DFT results

At the r2SCAN level, Mg2VN2F (P6_3/mmc, No. 194) shows a max. atomic moment of 0.54 μ_B, a magnetisation μ_0M of 0.00 T and an energy of the lowest non-ferromagnetic order relative to the ferromagnetic state of -4 meV per magnetic atom. At the PBEsol level, MgHfH4 (R-3m, No. 166) shows an incompressibility of 101 GPa. According to anisotropic Eliashberg theory in PBEsol, La3Al (Pm-3m, No. 221) has an anisotropic Eliashberg T_c of 10.5 K. As measured, La3Al (Pm-3m) has a superconducting temperature of 6.06 K (roughly, by heat capacity, on a single crystal). According to a learned potential, harmonic, on a structure that the potential relaxed and DFT didn't, YAuGa4Al2 (P4mm) (element: Y) has a MLIP-predicted lowest ω_opt(Γ) (< 0 if imaginary) of 30 1/cm, a maximum phonon frequency at Γ from a machine-learned interatomic potential (no NAC) of 306 1/cm, a lowest phonon frequency at cell-doubling wavevectors from a machine-learning potential (negative if imaginary) of -22 1/cm, a most negative phonon frequency (MLIP, 0 if no imaginary modes) of -22 1/cm and a maximum phonon frequency (machine-learning potential) of 341 1/cm. According to r2SCAN, Ba2PbTiO6(110) (Pmc2_1, No. 26) has a specific surface energy of 1.04 J m-2. According to r2SCAN+rVV10, with independent particles, Ir2Te5 (P-1) (gap: HSE06) has a film thickness required to reach an optical density of 3 at 193 nm of 56 nm, a 193 nm refractive index (RI) of the film of 1.60 and an extinction coefficient k of the film at 193 nm of 1.93. At the r2SCAN level, Li2PtSi3(10-12) (P6_3/mmc, No. 194) shows a specific surface energy of 1.06 J m-2. According to Boltzmann equation in the hybrid HSE06, MgAl2S4 (magnesium thioaluminate) (I-4, No. 82) (temperature: 300) has a HSE06 lattice thermal conductivity κ_lat at room temperature, averaged over x, y and z of 13.0 W/m·K, a phonon thermal conductivity κ_ph in the direction where it is lowest, from the Boltzmann equation with HSE06 at room temperature of 11.73 W/m·K, a κ_L anisotropy (max/min) at room temperature from the HSE06 phonon BTE of 1.32, an average fractional linewidth Γ/ω at room temperature from the HSE06 phonon BTE of 0.75 % and an off-diagonal share of the lattice thermal conductivity at room temperature in an HSE06 BTE calculation of 0.67 %.